{"compound": "Ti3MoN5", "space_group": "C2/m", "method": "r²SCAN", "cell volume per atom [Å^3/atom]": 10.2}
{"compound": "SiAs₂Se₅", "space_group": "P2₁/c", "method": "r2SCAN+rVV10", "cell volume per atom [Å^3/atom]": 26.9}
{"compound": "K2O", "space_group": "I41/amd", "method": "r²SCAN", "cell volume per atom [Å^3/atom]": 29.3, "lab value": "K2O (Fm-3m): volume = 22.22 Å³/atom (diffraction)"}
{"compound": "LaGaWO6", "space_group": "P21/c", "method": "r²SCAN", "cell volume per atom [Å^3/atom]": 12.8}
{"compound": "B", "space_group": "C2/m", "system": "no spin", "method": "r²SCAN", "cell volume per atom [Å^3/atom]": 7.3, "lab value": "B (R-3m): volume = 7.84 Å³/atom (297 K, diffraction)"}
{"compound": "RbN", "space_group": "Immm", "method": "r²SCAN", "cell volume per atom [Å^3/atom]": 25.3}
{"compound": "Pt2In2Te5", "space_group": "P2/m", "method": "r2SCAN+rVV10", "cell volume per atom [Å^3/atom]": 32.3}
{"compound": "SrCu₄As₂", "space_group": "R3̄m", "method": "r²SCAN", "cell volume per atom [Å^3/atom]": 16.8, "lab value": "volume = 17.08 Å³/atom (diffraction)"}
{"compound": "SbTe₃", "space_group": "Cmcm", "method": "r2SCAN+rVV10", "cell volume per atom [Å^3/atom]": 31.1}
{"compound": "Fe₂O(AsO₄)", "space_group": "P2₁/c", "method": "r2SCAN+U", "cell volume per atom [Å^3/atom]": 13.3}
{"compound": "Ac2PdSiO6", "space_group": "P21/c", "method": "r²SCAN", "cell volume per atom [Å^3/atom]": 14.9}
{"compound": "TiNb₄Te₂S₆", "space_group": "Cmce", "method": "r²SCAN", "cell volume per atom [Å^3/atom]": 19.6}
{"compound": "PtAu₂ZrO₅", "space_group": "Pm", "method": "r²SCAN", "cell volume per atom [Å^3/atom]": 14.3}
{"compound": "MoMnRu₆", "space_group": "P6̄m2", "method": "r2SCAN+rVV10", "cell volume per atom [Å^3/atom]": 13.6}
{"compound": "LaSc₂N₃", "space_group": "C2/m", "method": "r²SCAN", "cell volume per atom [Å^3/atom]": 13.5}
{"compound": "TiTa₃N₆", "space_group": "C2", "method": "r²SCAN", "cell volume per atom [Å^3/atom]": 11.8}
{"compound": "FeCoAl₂", "space_group": "Imma", "method": "r²SCAN", "cell volume per atom [Å^3/atom]": 12.1}
{"compound": "Cu₂CrO₅", "space_group": "I4₁/a", "method": "r²SCAN", "cell volume per atom [Å^3/atom]": 11.5}
{"compound": "Pt₂CrTiO₆", "space_group": "Cmmm", "method": "r2SCAN+U", "cell volume per atom [Å^3/atom]": 11.2}
{"compound": "SrY₂ZnO₅", "space_group": "P4/ncc", "method": "r²SCAN", "cell volume per atom [Å^3/atom]": 13.1}
{"compound": "HfTi₃", "space_group": "R3̄m", "method": "r²SCAN", "cell volume per atom [Å^3/atom]": 18.9}
{"compound": "AgRuF₄", "space_group": "P2₁/c", "method": "LAK", "cell volume per atom [Å^3/atom]": 13.7}
{"compound": "Ca9Ni24H29", "space_group": "Cmmm", "method": "r²SCAN", "cell volume per atom [Å^3/atom]": 9.2}
{"compound": "Ti₂V₃P₅", "space_group": "C222₁", "method": "r2SCAN+rVV10", "cell volume per atom [Å^3/atom]": 14.8}
{"compound": "Ge₂N", "space_group": "P2₁", "method": "r²SCAN", "cell volume per atom [Å^3/atom]": 18.2}
{"compound": "Sr₂LaO₃", "space_group": "P3̄m1", "method": "r²SCAN", "cell volume per atom [Å^3/atom]": 19.6}
{"compound": "Ir₃Si₂", "space_group": "P3̄m1", "method": "r²SCAN", "cell volume per atom [Å^3/atom]": 14.1}
{"compound": "ZrWS₅", "space_group": "Cmcm", "method": "r2SCAN+rVV10", "cell volume per atom [Å^3/atom]": 20.8}
{"compound": "Al₃O₄", "space_group": "C2/m", "method": "r²SCAN", "cell volume per atom [Å^3/atom]": 11.7}
{"compound": "Lu2CuMnO5", "space_group": "P-6m2", "method": "r2SCAN+U", "cell volume per atom [Å^3/atom]": 13.1}
{"compound": "Fe₃B₅", "space_group": "P2₁/m", "method": "r²SCAN", "cell volume per atom [Å^3/atom]": 7.7}
{"compound": "PbMgCd4O2(OH)6F4", "space_group": "Pm", "method": "r2SCAN+rVV10", "cell volume per atom [Å^3/atom]": 10.8}